r2SCAN+D3(BJ) gives alpha-germanium an atomic volume of 23 Å3/atom. In experiments on it, the volume is 22.63 Å³/atom (diffraction).

revTPSS predicts that skutterudite rhodium triantimonide (+2.4% isotropic strain within the (001) plane) has an atomic volume of 26 Å3/atom. Experiment gives unstrained RhSb3 (Im-3) a volume of 24.59 Å³/atom (diffraction).

r2SCAN gives L11 NiCu an atomic volume of 11 Å3/atom.

revPBE predicts that monoclinic Cr2F5 (dichromium pentafluoride) (No. 15) has an atomic volume of 13 Å3/atom. As measured, it has a volume of 12.87 Å³/atom (diffraction).

PBEsol predicts that AgAl (R-3m) (-3% uniaxial strain along [1-100]) has an atomic volume of 16 Å3/atom.

PBEsol gives tetragonal Cu1 Ni1 Ru1 (No. 107) an atomic volume of 12 Å3/atom.

EAM (force field) predicts that W5Co (Cmmm) (at 2.5 GPa) has an atomic volume of 15 Å3/atom.

PET-OMat-S (machine-learned potential) predicts that tetragonal I6 K2 Pb1 Sn1 (No. 123) has an atomic volume of 50 Å3/atom.

PBEsol gives YPtSb (F-43m) an atomic volume of 23 Å3/atom. As measured, it has a volume of 23.05 Å³/atom (diffraction).

PBE+D3(BJ) predicts that trigonal Mo2 Se3 Te1 (No. 156) (-1.5% isotropic strain within the (0001) plane) has an atomic volume of 20 Å3/atom.

PBEsol predicts that SrCaTi2O6 (Cmcm) has an atomic volume of 12 Å3/atom.

PBEsol gives MoSi2-type Hf2Cu (No. 139) (uniaxially strained by +1.2% along [001]) an atomic volume of 18 Å3/atom. As measured, unstrained Hf2Cu (I4/mmm) has a volume of 18.64 Å³/atom (diffraction).

PBEsol predicts that monoclinic As2 Ga5 P2 Sb1 (No. 8) has an atomic volume of 23 Å3/atom.

PBEsol gives TaVF (Cm) an atomic volume of 13 Å3/atom.

PBE gives trigonal Co1 Mn1 Pd1 (No. 156) an atomic volume of 14 Å3/atom.

r2SCAN predicts that 2H-copper(I) aluminate has an atomic volume of 10 Å3/atom. Experimentally, CuAlO2 (P63/mmc) has a volume of 9.99 Å³/atom (diffraction).

GFN1-xTB (tight binding) gives CuPt-ordered GaAlAs2 (R3m) an atomic volume of 23 Å3/atom.

PBEsol gives zinc-blende SiGe (No. 216) an atomic volume of 21 Å3/atom.

PET-OMAD-S (machine-learned potential) predicts that L11 PtCu (No. 166) (at p = 3 GPa) has an atomic volume of 13 Å3/atom.

PBE predicts that Ba2MgF6 (P-3m1) has an atomic volume of 17 Å3/atom.

PBEsol gives tetragonal Al2 As1 P1 (No. 115) an atomic volume of 22 Å3/atom.

revTPSS predicts that HFeO2 (P-1) (at 2 GPa) (remark: doubtful: the cell isn't fully relaxed) has an atomic volume of 9 Å3/atom. Experimentally, HFeO2 (Cmc21) at ambient pressure has a volume of 9.31 Å³/atom (diffraction).

r2SCAN+SOC gives trigonal Au1 Pd1 Sn2 (No. 164) an atomic volume of 21 Å3/atom.

LDA gives orthorhombic Ge1 Pb2 Si5 (No. 35) an atomic volume of 24 Å3/atom.

PBE gives cubic Au1 Ni2 Sn1 (No. 221) an atomic volume of 15 Å3/atom.

MACE-MPA-0 (machine-learned potential) predicts that orthorhombic KNbO3 (potassium niobium oxide) (No. 38) has an atomic volume of 14 Å3/atom. Experimentally, KNbO3 (Amm2) has a volume of 12.94 Å³/atom (diffraction).

Tersoff (force field) predicts that monoclinic Ge2 Si1 (No. 12) (+0.5% isotropic strain within the (001) plane) has an atomic volume of 22 Å3/atom.

PBEsol gives monoclinic N3 Ti2 Zr1 (No. 10) (uniaxially strained by -2.4% along [010]) an atomic volume of 10 Å3/atom.

PBE gives tetragonal perovskite barium titanium oxide (uniaxially strained by +0.5% along [100]) an atomic volume of 13 Å3/atom. In the lab, unstrained BaTiO3 (P4mm) shows a volume of 12.85 Å³/atom (diffraction).

PBEsol predicts that awaruite (FeNi3) (uniaxially strained by +1.5% along [111]) has an atomic volume of 11 Å3/atom. Experiment gives unstrained FeNi3 (Pm-3m) a volume of 11.14 Å³/atom (diffraction).

PET-OMat-S+D3(BJ) (machine-learned potential) predicts that monoclinic Al3 B1 N4 (No. 6) has an atomic volume of 9 Å3/atom.

r2SCAN predicts that hexagonal F6 Na2 Th1 (No. 189) has an atomic volume of 13 Å3/atom.